{"compound": "VZr₃Hf₂N₆", "space_group": "P-62m", "method": "TM", "average DOS within approximately ±0.4 eV of the Fermi level [states/eV per atom]": 0.338, "spin polarization around the Fermi energy [%]": 7.53, "maximum spin magnetic moment on a single atom [Bohr magnetons]": 0.986}
{"compound": "Mo5Pt", "space_group": "Cmmm", "method": "PET-OMat-S (machine-learned potential)", "lowest Γ-point phonon frequency excluding acoustic modes (imaginary reported as negative) [1/cm]": 49.08}
{"compound": "Na3Tl2Br5", "space_group": "C2/m", "method": "r²SCAN", "average distance d_avg from Na to the 5 nearest atoms [Å]": 2.936}
{"compound": "CsBrF2", "space_group": "R-3m", "system": "+0.75% biaxial strain in the (0001) plane", "method": "GGA-PBEsol", "atomic volume [Å³ per atom]": 23.4}
{"compound": "CrRbTeS", "space_group": "Cm", "method": "r²SCAN", "maximum zone-centre phonon frequency ω_max of the modelled cell [1/cm]": 293.8, "maximum spin magnetic moment on a single atom [Bohr magnetons]": 3.117, "energy relative to the composition-weighted average of RbCrS₂ and RbCrTe₂ in their R3m forms [meV atom⁻¹]": 64.64}
{"compound": "AlY₂Si₂", "space_group": "Immm", "method": "SCAN+rVV10", "computed band-gap energy [eV]": 0.00}
{"compound": "PdSi₂", "space_group": "Pnnm", "method": "r2SCAN+rVV10", "atomic volume [Å³ per atom]": 15.7}
{"compound": "Mg₇S₅SeTe", "space_group": "R3m", "method": "MACE-MPA-0 (machine-learned potential)", "atomic volume [Å³ per atom]": 19.3}
{"compound": "CaPdF₆", "space_group": "R-3", "method": "r²SCAN", "ρ [g/cc]": 3.804, "average distance from each atom to its closest neighbor [Å]": 1.957, "unit-cell parameter a [Å]": 5.183, "unit cell dimension c [Å]": 14.66, "average distance from the Ca site to its 6 nearest neighbors [Å]": 2.269, "experiment": "density 3.8 g/cm³ (LiSbF6 type, direct density measurement), a = 5.19 Å (powder)"}
{"compound": "Hg₃MgS₃Se", "space_group": "R3m", "system": "using the CdHg₃S₃Se cell parameters", "method": "GGA-PBEsol", "average distance from each atom to its closest neighbor [Å]": 2.544, "average distance from the Mg site to its 4 nearest neighbors [Å]": 2.505}
{"compound": "RhIrCr₂", "space_group": "P4/mmm", "method": "GGA-PBEsol", "remark": "doubtful: the cell and its end members may not have kept one structure", "energy relative to the composition-weighted average of CrRh and CrIr in their P4/mmm forms [meV atom⁻¹]": -4.945}
{"compound": "In₂Ti₃", "space_group": "R-3m", "method": "SCAN+rVV10", "remark": "doubtful", "formation energy from the elements [eV/atom]": -0.26}
{"compound": "Al₄SrS₇", "space_group": "C2/c", "method": "CAM-B3LYP", "computed band-gap energy [eV]": 6.84}
{"compound": "Zn₅MgSe₆", "space_group": "Pmm2", "method": "r²SCAN", "harmonic average of the effective mass of holes over crystal directions [m0]": 0.323}
{"compound": "GaK₂Cs₂I₅", "space_group": "C2", "method": "PET-MAD-S 1.6 (machine-learned potential)", "maximum zone-centre phonon frequency ω_max of the modelled cell [1/cm]": 103.2, "energy relative to the composition-weighted average of K₄GaI₅ and Cs₄GaI₅ in their I4 forms [meV atom⁻¹]": 14.96}
{"compound": "W₇Ge", "space_group": "Pm-3", "method": "GGA-PBEsol", "bulk modulus B0 [GPa]": 296}
{"compound": "karrooite (MgTi2O5)", "space_group": "Cmcm", "method": "r²SCAN", "atomic volume [Å³ per atom]": 11.3, "experiment": "volume 11.37 Å³/atom (diffraction)"}
{"compound": "NiZrGe half-Heusler", "system": "+1.5% (001) biaxial strain", "method": "r²SCAN", "ρ [g/cc]": 7.215, "average distance from each atom to its closest neighbor [Å]": 2.553, "shortest Ni–neighbor distance in the first coordination shell [Å]": 2.553, "longest Ni–X distance (X = first-shell neighbor) [Å]": 2.553, "out-of-plane strain normal to (001) [%]": -0.961}
{"compound": "SbInS₃", "space_group": "R3c", "method": "GGA-PBEsol", "ρ [g/cc]": 4.577, "average distance from each atom to its closest neighbor [Å]": 2.563, "unit-cell parameter a [Å]": 6.835, "unit cell dimension c [Å]": 17.90, "average distance from the S site to its 3 nearest neighbors [Å]": 2.627}
{"compound": "PbInNb", "space_group": "Cmcm", "method": "r²SCAN", "average DOS within approximately ±0.2 eV of the Fermi level [states/eV per atom]": 0.338}
{"compound": "TaNb5S6", "space_group": "P-31m", "method": "HISS", "lowest Γ-point phonon frequency excluding acoustic modes (imaginary reported as negative) [1/cm]": 77.31}
{"compound": "SnMgAu₂Sr", "space_group": "I-4m2", "method": "PET-MAD-S 1.6 (machine-learned potential)", "lowest Γ-point phonon frequency excluding acoustic modes (imaginary reported as negative) [1/cm]": 60.63}
{"compound": "SnPb₂MgTe₂S₂", "space_group": "P2/m", "method": "PET-OMat-S (machine-learned potential)", "Debye temperature from elastic wave velocities [K]": 211.2}
{"compound": "SnSb₂Te₄", "space_group": "R-3m", "method": "rVV10", "remark": "without LO-TO splitting", "top zone-centre optical mode [1/cm]": 153, "experiment": "highest zone-centre phonon 162.4 cm⁻¹ (rhombohedral septuple-layer, single crystal, 300 K, Raman)"}
{"compound": "WSi", "space_group": "P4/nmm", "method": "LDA", "remark": "without LO-TO splitting", "top zone-centre optical mode [1/cm]": 389}
{"compound": "BaCu4As2", "space_group": "R-3m", "method": "r²SCAN", "unit-cell parameter a [Å]": 4.186, "unit cell dimension c [Å]": 24.73, "ρ [g/cc]": 7.186, "average distance from each atom to its closest neighbor [Å]": 2.565, "experiment": "a = 4.234, c = 24.475 Å (diffraction)"}
{"compound": "GaCd₂AgSe₄", "space_group": "I-42m", "method": "MACE-MPA-0 (machine-learned potential)", "GH [GPa]": 13.72, "Hill-averaged Young's modulus [GPa]": 37.13, "C11 [GPa]": 55.39, "C12 [GPa]": 37.53, "C13 [GPa]": 36.48, "C33 [GPa]": 48.00}
{"compound": "alpha-SnS", "space_group": "Pnma", "system": "-1.5% biaxial strain in the (001) plane", "method": "HISS", "lowest Γ-point phonon frequency excluding acoustic modes (imaginary reported as negative) [1/cm]": 43.80}
{"compound": "Sn₂Al₃RuSc₃", "space_group": "P-62m", "method": "GGA-PBEsol", "C33 [GPa]": 162.4, "C44 [GPa]": 77.06, "Voigt-Reuss-Hill Poisson ratio ν_VRH": 0.244, "longitudinal sound velocity vl (polycrystalline) [km/s]": 5.639, "aggregate shear-wave velocity VS [km/s]": 3.280, "Debye temperature from elastic wave velocities [K]": 405.0}
{"compound": "Ge2MnSe4", "space_group": "R-3m", "system": "at 1 GPa", "method": "r2SCAN+rVV10", "atomic volume [Å³ per atom]": 21.4}
{"compound": "tantalum monoarsenide", "space_group": "R3m", "method": "HSE06", "average DOS within approximately ±0.2 eV of the Fermi level [states/eV per atom]": 0.343, "average electron speed at the Fermi level [10⁵ m/s]": 3.907}
{"compound": "dilithium oxide", "space_group": "Fm-3m", "system": "under uniaxial strain of +3% in the [111] direction", "method": "LDA", "computed band-gap energy [eV]": 4.92, "experiment": "unstrained Li2O (Fm-3m): band gap 8.0 eV"}